According to r²SCAN, silicon(IV) oxide in R-3, No. 148 has a volume of 17.9 Å³/atom. As measured, SiO2 (P3221) has a volume of 12.58 Å³/atom (298 K, diffraction).

According to r²SCAN, MgNiSi2 in C2221 has a volume of 14.5 Å³/atom.

At the PBE level, GaBaSiH in P3m1, No. 156 shows a volume of 21.0 Å³/atom. When GaBaSiH (P3m1) is measured, the volume is 21.11 Å³/atom (diffraction).

According to r²SCAN+rVV10, ThAu2Tl2Te4 in I-42d, No. 122 has a volume of 29.3 Å³/atom.

At the r²SCAN+U level, MnNi2NaO6 in C2, No. 5 shows a volume of 11.7 Å³/atom.

According to r²SCAN, ferric orthophosphate in P2, No. 3 has a volume of 24.7 Å³/atom. Experiment gives FePO4 (P3121) a volume of 13.66 Å³/atom (293 K, diffraction).

At the r²SCAN level, Fe6N in C2/m, No. 12 shows a volume of 11.1 Å³/atom.

According to r²SCAN+rVV10, Cs3CdBr5 in I4/mcm has a volume of 39.0 Å³/atom. Experimentally, it has a volume of 40.29 Å³/atom (diffraction).

At the r²SCAN level, Ga2Fe in I-42d, No. 122 shows a volume of 14.1 Å³/atom.

At the r²SCAN+U level, Mn2Cs7F11 in I4/mmm, No. 139 shows a volume of 22.1 Å³/atom.

At the r²SCAN+rVV10 level, zirconium(III) chloride in P-1, No. 2 shows a volume of 23.9 Å³/atom. Experimentally, ZrCl3 (C2/m) has a volume of 40.84 Å³/atom (diffraction).

According to r²SCAN, TlOsSc2 in P4/mmm, No. 123 has a volume of 19.7 Å³/atom.